crystal  space group  system  method  remark  result  observed
Mn5FeAu2N2  I4/mmm  -  PET-OMat-S (machine-learned potential)  -  incompressibility 137 GPa  -
InAl4Sb2As3  I-4m2  -  r²SCAN  -  ρ$_{calc}$ 4.331 g/cm³; avg. NN distance r$_{NN}$ 2.542 Å; cell parameter a 4.215 Å; lattice parameter c 29.83 Å; average distance from the Sb site to its 4 nearest neighbors 2.638 Å  -
trigonal Au2 Ca3 Hg2 Sb4  P-3m1  -  r²SCAN  -  ρ$_{calc}$ 7.770 g/cm³; avg. NN distance r$_{NN}$ 2.914 Å; cell parameter a 4.678 Å; lattice parameter c 15.81 Å; average distance from the Hg site to its 4 nearest neighbors 2.902 Å  -
trigonal C1 Sn1  P3m1  -  PBEsol  -  hole conductivity effective mass (directional harmonic mean) 0.215 m_e  -
Mg8SeTe7  Fmm2  -1.5% biaxial strain in the (100) plane  TASK  -  effective mass of electrons 0.36 m_e  -
rhombohedral C2 Cr2 N3 Ti3  R3m  -  r²SCAN  -  magnetic moment per atom 0.47 μ_B/atom  -
cubic SrCl$_{2}$  -  -  rev-vdW-DF2  -  volume 28.1 Å³ per atom  volume 28.30 Å³/atom (diffraction)
tetragonal Hf2 Sn1  I4/mmm  -1.5% equibiaxial strain in (001)  MN15-L  doubtful: the average over energy may be far from the value at the Fermi level itself, and can even change the other way  N(E) within ~0.2 eV of E$_{F}$ 0.485 states/eV per atom  -